Calculated properties

K4H4TeSSe2 (Cm)
functional: PET-OMat-S+D3(BJ) (machine-learned potential)
bulk modulus: 14 GPa

Tl7Sn3 (C2/m)
functional: SevenNet-0 (machine-learned potential)
remark: doubtful: it relaxed to a cell whose proportions differ from the given one's by over 8%
bulk modulus: 29 GPa

Ti3Cu3SiGe2 (P-62m)
functional: PET-OMat-S (machine-learned potential)
bulk modulus: 132 GPa

NbZr3C4 (Pmmm)
functional: MACE-MPA-0 (machine-learned potential)
bulk modulus: 291 GPa

SrAlPt2Sn (I-4m2)
functional: GGA-PBEsol
bulk modulus: 101 GPa

BiInSb2Te6 (Imm2)
functional: r²SCAN
bulk modulus: 44 GPa

Hf2TaIrO8 (Cmm2)
functional: GGA-PBEsol
bulk modulus: 242 GPa

Nb5Pb (Cmmm)
functional: HSE
bulk modulus: 171 GPa

AlBNAs (R3m)
functional: PET-OMAD-S (machine-learned potential)
bulk modulus: 147 GPa

Ti3Pt3Sn2Si (P3m1)
functional: GGA-PBEsol
bulk modulus: 159 GPa

CaMg3Rh4N4 (I4/mmm)
functional: HSE
bulk modulus: 137 GPa

ordered Mg0.8Zn0.2Se (I-4m2)
functional: PET-OMat-S (machine-learned potential)
bulk modulus: 46 GPa

rock-salt CaSe
functional: PET-OMAD-S (machine-learned potential)
bulk modulus: 48 GPa
measured: bulk modulus 51 GPa (equation of state)

Ba2SnNbO6 (Fm-3m)
functional: GGA-PBEsol
bulk modulus: 138 GPa

IrCoCu2Al4 (Cmm2)
functional: GGA-PBEsol
bulk modulus: 174 GPa

W4S2TeSe5 (Cm)
functional: rVV10
remark: doubtful: it relaxed to a cell whose proportions differ from the given one's by over 8%
bulk modulus: 51 GPa

Ca6InGaO2 (Fm-3m)
functional: HSE12s
bulk modulus: 54 GPa

CaMg2Pd3 (P4/mmm)
functional: optPBE-vdW
bulk modulus: 77 GPa

Ta2Cr3Mn (R-3m)
functional: GGA-PBEsol
bulk modulus: 265 GPa

HfZr2S6 (C2/m)
functional: GGA-PBEsol
bulk modulus: 49 GPa

Mo2In3Sb (Fmm2)
functional: PET-OMat-S (machine-learned potential)
bulk modulus: 81 GPa

MoVSi2 (P2/m)
functional: PET-OMAD-S (machine-learned potential)
bulk modulus: 192 GPa

HgTl2SnI4 (C2/m)
functional: MACE-MPA-0 (machine-learned potential)
bulk modulus: 9 GPa

Ti4NbCu3 (P4/mmm)
functional: MACE-MPA-0 (machine-learned potential)
bulk modulus: 110 GPa

HgGaAlSeTe3 (P1)
functional: HSEsol
bulk modulus: 34 GPa

Zr2Ti2SnSb (I4mm)
functional: GGA-PBEsol
bulk modulus: 123 GPa

SrZn2F6 (C2/m)
functional: SevenNet-l3i5+D3(BJ) (machine-learned potential)
bulk modulus: 60 GPa

CaBe2As2 (P-3m1)
functional: GGA-PBEsol
bulk modulus: 75 GPa

Ti3CuAl2 (P4/mmm)
functional: EAM (force field)
bulk modulus: 81 GPa

Ag2CdSiS3Te (Cm)
functional: PET-MAD-S 1.6 (machine-learned potential)
bulk modulus: 51 GPa

KSnBrI2 (P2_1/m)
functional: r2SCAN+rVV10
bulk modulus: 16 GPa

Zn5STe4 (Imm2)
functional: GGA-PBEsol
bulk modulus: 54 GPa